{"formula": "B3 beryllium monosulfide", "case": "ε_[001] = -0.75%, uniaxial", "xc": "WC", "calculated E_g^dir [eV]": 5.503}
{"formula": "plattnerite (plumbic oxide)", "xc": "PBEsol", "minimum optical phonon frequency ω_min at the Γ point (imaginary modes negative) [cm^-1]": 16.16}
{"formula": "orthorhombic TaBiBa2O6", "sg": "Pmm2", "case": "+4.5% (100) biaxial strain, out-of-plane dimension fixed", "xc": "vdW-DF2", "calculated E_g^dir [eV]": 2.038, "measured": "TaBiBa2O6 (R-3): band gap 3.2 eV (film, 40 nm, optical absorption)"}
{"formula": "MnZrO3", "sg": "R-3", "case": "on the lattice of MnTiO3", "xc": "r2SCAN", "remark": "doubtful", "hole effective mass (harmonic mean over directions) [m_0]": 2.674}
{"formula": "cubic CdTlMg2", "sg": "F-43m", "xc": "PET-MAD-S 1.6 (machine-learned potential)", "formation energy [eV/atom]": 0.06}
{"formula": "orthorhombic ordered Zr0.5Ti0.5Ge", "sg": "Pmma", "case": "shear strain of +1.5% between the [010] and [001] directions", "xc": "PET-OMat-S (machine-learned potential)", "E(ε) − E(0) [meV per atom]": 0.192, "shear stress τ [GPa]": 0.228}
{"formula": "W", "sg": "Im-3m", "xc": "PBEsol+SOC", "mean atomic volume [Å^3/atom]": 15.7, "measured": "volume 15.85 Å³/atom (diffraction)"}
{"formula": "KLaHf2O6", "sg": "P4/mmm", "xc": "r2SCAN+D3(BJ)-ATM", "compression modulus [GPa]": 181}
{"formula": "tetragonal ordered K0.5Na0.5AlTe2", "sg": "I422", "case": "ε_[001] = -1.5%, uniaxial", "xc": "PBEsol", "remark": "without LO-TO splitting", "highest optical phonon frequency at Γ [cm^-1]": 339}
{"formula": "orthorhombic GeTiO4", "sg": "Cmmm", "case": "in the unit cell of GeSiO4", "xc": "GW (G₀W₀@PBEsol)", "calculated E_g^dir [eV]": 3.345}
{"formula": "orthorhombic Nb3HfSi4", "sg": "Pmmm", "case": "P = 12 GPa", "xc": "PBEsol", "calculated band gap E_g [eV]": 0.00}
{"formula": "orthorhombic Cs4PF", "sg": "Pmn21", "case": "(001) plane strained biaxially by +4.5%", "xc": "optB88-vdW", "remark": "doubtful: it relaxed to a cell whose proportions differ from the given one's by over 8%", "mean atomic volume [Å^3/atom]": 37.9}
{"formula": "2H delafossite copper(I) gallium oxide", "xc": "PBE", "mean atomic volume [Å^3/atom]": 11.6, "measured": "CuGaO2 (R-3m): volume 11.32 Å³/atom (diffraction)"}
{"formula": "orthorhombic PtZrSi2", "sg": "Pmn21", "case": "(010) plane strained biaxially by +2.4%", "xc": "PBE", "near-Fermi-level density of states (DOS, window half-width ≈ 0.2 eV) [states/eV per atom]": 0.338, "E(ε) − E(0) [meV per atom]": 12.83, "⟨σ_∥⟩ (tension positive) [GPa]": 5.153}
{"formula": "monoclinic NiPd3Pt4Si8", "sg": "Pm", "case": "(001) plane strained biaxially by +1%", "xc": "MACE-MPA-0 (machine-learned potential)", "E(ε) − E(0) [meV per atom]": 2.379, "⟨σ_∥⟩ (tension positive) [GPa]": 2.558}
{"formula": "monoclinic ordered Ta0.4Nb0.6N", "sg": "C2/m", "xc": "PET-OMat-S (machine-learned potential)", "remark": "without LO-TO splitting", "highest optical phonon frequency at Γ [cm^-1]": 590}
{"formula": "wurtzite aluminium antimonide", "xc": "LDA", "minimum optical phonon frequency ω_min at the Γ point (imaginary modes negative) [cm^-1]": 44.60}
{"formula": "MgTa2O6", "sg": "P42/mnm", "xc": "HSE06@PBE", "calculated band gap E_g [eV]": 4.77, "measured": "optical gap 4.28 eV (at an unstated temperature, from the absorption edge in transmission, on a single crystal)"}
{"formula": "rhombohedral ordered Ga0.625Al0.375P0.5As0.5", "sg": "R3m", "case": "(10-10) plane strained biaxially by -1%", "xc": "PBEsol", "mean atomic volume [Å^3/atom]": 21.2}
{"formula": "hexagonal TaScP2", "sg": "P63/mmc", "xc": "PET-MAD-S 1.6 (machine-learned potential)", "formation energy [eV/atom]": -1.20}
{"formula": "A15 OsCr3", "xc": "PBE", "near-Fermi-level density of states (DOS, window half-width ≈ 0.2 eV) [states/eV per atom]": 1.371}
{"formula": "monoclinic ordered Hf0.25Zr0.25Ti0.5O2", "sg": "Cm", "xc": "GLLB-SC", "calculated E_g^dir [eV]": 5.226}
{"formula": "LaAlO3", "sg": "I4/mcm", "xc": "PBE", "total energy with respect to the Pm-3m structure [meV per atom]": -6.43}
{"formula": "monoclinic ordered Hf0.25Ti0.75O2", "sg": "P2", "case": "(001) plane strained biaxially by +2%", "xc": "PBEsol", "remark": "doubtful", "electron effective mass [m_0]": 2.53}
{"formula": "cubic SrTiO3", "sg": "Pm-3m", "case": "+1.6% uniaxial strain along [110]", "xc": "LDA", "E(ε) − E(0) [meV per atom]": 2.838, "uniaxial normal stress (compression negative) [GPa]": 4.972}
{"formula": "wurtzite GaN", "sg": "P63mc", "case": "-1% uniaxial strain along [1-100]", "xc": "PBEsol", "minimum optical phonon frequency ω_min at the Γ point (imaginary modes negative) [cm^-1]": 136.1}
{"formula": "monoclinic CuSbCl4", "sg": "P2/m", "xc": "LDA", "average nearest-neighbor distance at the 3-coordinate Cl site [Å]": 2.546}
{"formula": "tetragonal ordered Ge0.25Si0.75", "sg": "P-4m2", "case": "(100) plane strained biaxially by +2%", "xc": "GW (G₀W₀@PBE)", "calculated band gap E_g [eV]": 0.71}
{"formula": "BeHg3Zn2Te6", "sg": "Cm", "xc": "PBEsol", "mean atomic volume [Å^3/atom]": 30.0}
{"formula": "B3 magnesium telluride", "xc": "AM05", "mean atomic volume [Å^3/atom]": 33.8, "measured": "MgTe (P63mc): volume 32.42 Å³/atom (diffraction)"}
{"formula": "SnHfS2Se2", "case": "ultrathin sheet", "xc": "LDA", "WF [eV]": 6.02}
{"formula": "orthorhombic ScCuSiO4", "sg": "I212121", "case": "P = 3 GPa", "xc": "PBEsol", "remark": "doubtful: it relaxed to a cell whose proportions differ from the given one's by over 8%", "hole effective mass (harmonic mean over directions) [m_0]": 2.969}